Simulation summary

formula	symmetry	system	method	remark	result	expt.
LaTiSb2	P4/nmm	neutral La vacancy, 32-atom cell, from the pure elements	PET-MAD-S 1.6 (machine-learned potential)	-	E_f 3.53 eV	-
Nb2TaTiC3	R3m, #160	neutral titanium vacancy (VTi), 28-atom cell	r2SCAN+D3(BJ)	-	D(E) averaged from about 0.4 eV below to about 0.4 eV above E_F 0.353 states/eV per atom	-
ZnRu4V3	R-3m, #166	(11-20) slab, 4.2 Å film	HISS	-	calculated bandgap energy 0.00 eV	-
Zr2Ba2O5	P4/mmm, #123	-	HSE06	doubtful: the k-points may have missed a band edge, or a crossing of bands	calculated gap between the highest occupied and lowest unoccupied levels 0.153 eV	-
NiFe2W	P4/mmm, #123	manganese at the iron position (MnFe), 1 in 16	r2SCAN	-	lattice parameter a 3.607 angstrom; lattice parameter c 3.655 angstrom; mean dopant-site bond length (CN = 12) 2.570 angstrom; change in cell volume per atom 0.274 %	-
indium(II) sulfide	-	germanium at the indium position (GeIn) in a sheet, 1 in 18	HSE12s	doubtful	total magnetization of the cell 1 μB	-
VPbO3Cl	Pnma, #62	(001) slab, 10.7 Å film	HSE06	-	calculated bandgap energy 3.14 eV	bulk VPbO3Cl (Pnma): band gap 2.25 eV (powder, diffuse reflectance)
aluminium nitride	-	nickel at the aluminum position (NiAl), 1 in 36	BEEF-vdW	doubtful	calculated largest eigenvalue gap in the neighborhood of the Fermi level 2.622 eV	undoped AlN (wurtzite, P63mc): band gap 6.28 eV (300 K)
In2SeS	Pmn2_1, #31	-	r2SCAN+D3(BJ)	-	calculated smallest direct gap 1.054 eV	-
AuMgP	P3m1, #156	neutral antisite magnesium on the gold sublattice (MgAu) (3-fold site), 24-atom cell, from the pure elements	PET-MAD-S 1.6 (machine-learned potential)	-	E_f -0.53 eV	-
Hf3Fe2Ni	P4/mmm	neutral Ni vacancy, 24-atom cell	PBEsol	-	D(E) averaged from about 0.4 eV below to about 0.4 eV above E_F 0.761 states/eV per atom	-
BaPtGa3	I4mm	(100) surface, 13.4 Å film	optB88-vdW	doubtful: it includes the strain energy of another functional's geometry	specific surface energy 0.89 J m⁻²	-
Zn4Cr	I4/m, #87	-	r2SCAN	-	D(E) averaged from about 0.2 eV below to about 0.2 eV above E_F 0.276 states/eV per atom; degree of spin polarisation around E_F -14.06 %; largest single-site spin moment (m_max) 3.716 μB	-
monoclinic Co2NiSe4	-	-	PET-OMat-S (machine-learned potential)	-	volume 16.5 Å3/atom	-
Ga2Ti6N	P4/mmm, #123	neutral boron interstitial (B_i), 36-atom cell, from the pure elements	r2SCAN	doubtful: the cell's symmetry or starting geometry may have kept it from a lower structure	E_f 0.38 eV	-
A-type yttrium(III) oxide	P-3m1, #164	phosphorus at the oxygen position (PO) (6-fold site), 1 in 18	BLYP	-	total magnetization of the cell 1 μB	-
GaInAs2	P-4m2, #115	(100) slab, 14.5 Å film	PBEsol	-	E_vac − E_CBM 4.27 eV	-
CuPS	Pnma, #62	(010) slab, 8.8 Å film	PBEsol	-	specific surface energy 0.55 J m⁻²	-
bismuth orthosilicate	I-43d, #220	scandium at the bismuth position (ScBi), 1 in 8	N12-SX	-	calculated largest eigenvalue gap in the neighborhood of the Fermi level 5.395 eV; calculated gap between the highest occupied and lowest unoccupied levels 5.395 eV	undoped Bi4Si3O12 (I-43d): optical gap 4.35 eV (single crystal, transmission cut-off wavelength)
Pd2Te2SeS	P21	(100) surface, 6.1 Å film	HSE06	-	calculated smallest direct gap 0.951 eV	-
Pb2Cd2RbCs3	Pm, #6	-	HSE06	-	calculated bandgap energy 0.52 eV	-
La5PSb4	I4/mmm	(100) surface, 9.0 Å film	r2SCAN	doubtful: the gap is so narrow that the bands may be crossed or inverted	calculated smallest direct gap 0.533 eV	-
full-Heusler Co2MnGe	-	platinum at the germanium position (PtGe), 1 in 8	vdW-DF	doubtful: it includes the strain energy of another functional's geometry	ΔE_sub 0.55 eV	-
Cu3Si2	R-3m, #166	neutral antisite silicon on the copper sublattice (SiCu) (next to 6 Cu and 6 Si), 35-atom cell, Si-rich	r2SCAN+D4	-	E_f 1.52 eV	-